Sr₂(CO₃)(SeO₃) (No. 11) by PBEsol -> average volume per atom 14.1 Å^3/atom
Zn7Al (Fm-3m) by r²SCAN -> average volume per atom 14.7 Å^3/atom
TbAl₃(BO₃)₄ (No. 155) by r²SCAN -> average volume per atom 9.0 Å^3/atom; vs lab value: volume = 9.06 Å³/atom (100 K, diffraction)
AgSbS₂ (No. 43) by r²SCAN+rVV10 -> average volume per atom 21.6 Å^3/atom; vs lab value: AgSbS2 (C2/c): volume = 23.17 Å³/atom (diffraction)